First-principles data

Crystal, Space group, Theory, Atomic volume [Å³ per atom], observed
YbHgO₂, "R3̄m, #166", r2SCAN, 16.9, -
LaNi₂Zn, "Pmmn, #59", r2SCAN, 18.0, -
Hf₃Ni₆P₅, "Pmmn, #59", r2SCAN, 12.9, -
BaSm2CoO5, Immm, r2SCAN+U, 14.5, volume = 14.54 Å³/atom (diffraction)
Tm2Pt, Pnma, r2SCAN, 23.6, -
GaF₃, "Im3̄, #204", r2SCAN, 12.1, "GaF3 (R-3c): volume = 11.77 Å³/atom (293 K, diffraction)"
K₂(OH)Br, "P2₁/m, #11", r2SCAN, 22.9, -
CuO, "C2/m, #12", r2SCAN+U, 9.8, CuO (C2/c): volume = 10.13 Å³/atom (diffraction)
MgZrIrCu, F-43m, r2SCAN, 16.3, -
Mg₂CrSbO₆, "P2₁/m, #11", r2SCAN+U, 10.2, -
CdPtUO6, P-31c, r2SCAN, 13.4, -
NH₄AlI₄, "I4₁/a, #88", r2SCAN+rVV10, 25.7, -
LaZrTaN3, P21/m, r2SCAN, 13.3, -
ScMg₁₄Zn, "P4/mmm, #123", r2SCAN, 21.9, -
K(NH₃)₂S, "C2/c, #15", r2SCAN+rVV10, 11.3, -
Ca₂Pt₂GaGe₃, "Cm, #8", r2SCAN, 19.0, -
LaAu₄Al₈Ge, "I4/mmm, #139", r2SCAN, 18.9, -
Zr₂InBi₂, "P4/mbm, #127", r2SCAN+rVV10, 25.1, -
Ba₅Sr₂, "R3̄m, #166", r2SCAN, 62.7, -
FrMgInF₆, "Imma, #74", r2SCAN, 17.0, -
ScNiB₂, "Pnma, #62", r2SCAN, 10.3, -
La₆RhSn₂, "P6̄2m, #189", r2SCAN, 31.8, -
SrAl3, Pmmn, r2SCAN, 23.3, -
AuIn2PuO8, C2/m, r2SCAN, 13.4, -